Calculated properties

[HSE06 hybrid DFT] K3InBr4 (space group I4/mmm), +2.4% biaxial strain in the (001) plane: calculated minimum direct band gap = 3.276 eV
[PBE0] Sr₂SeH₂ (space group I4/mmm): calculated minimum direct band gap = 3.959 eV
[HSE06 hybrid DFT] Cd₃HgZn₂Te₆ (cadmium mercury zinc telluride) (space group Cm), +3% biaxial strain in the (100) plane, other dimensions held: calculated minimum direct band gap = 1.083 eV, strain energy per atom = 15.70 meV atom⁻¹, ⟨σ∥⟩ (tension positive) = 2.372 GPa
[Hartree-Fock] Li5H4F (space group R-3m): calculated minimum direct band gap = 11.73 eV
[DD-r2SCANH] double perovskite Ca₃WO₆, +0.75% shear strain between [100] and [010]: calculated minimum direct band gap = 5.905 eV
[HSE06 hybrid DFT] Ga₂Al₂N₃P (space group Pmm2): calculated minimum direct band gap = 0.590 eV
[evGW@r2SCAN] CsIn2ClBr2 (space group I4/mmm): calculated minimum direct band gap = 3.762 eV
[r2SCANh+SOC] LuAs2O4Cl (space group P4/mmm): calculated minimum direct band gap = 2.306 eV
[HSE06 hybrid DFT] Ga₂Te₃ (gallium telluride) (space group I4₁md), +1.5% biaxial strain in the (001) plane: calculated minimum direct band gap = 1.919 eV
[HSE06 hybrid DFT] ZnPb₃S₂Se₂ (space group Pmm2): calculated minimum direct band gap = 0.631 eV
[HSE06 hybrid DFT] CaB₂SiO₆ (space group R-3), -1% biaxial strain in the (11-20) plane: calculated minimum direct band gap = 7.947 eV
[DD-PBE0] GaAlS₂Se (space group Cm), +2.4% uniaxial strain along [010]: calculated minimum direct band gap = 3.174 eV
[HSE06 hybrid DFT] Al4SiC4 (space group P63mc): calculated minimum direct band gap = 2.716 eV; vs experimental value: smallest direct gap 3.2 eV (hexagonal wurtzite-type Al4SiC4, phase modulated spectroscopic ellipsometry)
[WC] BaCaAg2Te2F2 (space group P4mm), at 1 GPa: calculated minimum direct band gap = 1.100 eV
[HSE06 hybrid DFT] antiperovskite Sr3NSb (space group Pm-3m): calculated minimum direct band gap = 0.973 eV; vs experimental value: band gap 1.15 eV (powder, diffuse reflectance)
[HSE06 hybrid DFT] PbFCl-type LaSF: calculated minimum direct band gap = 2.338 eV; vs experimental value: band gap 2.8 eV (optical absorption edge)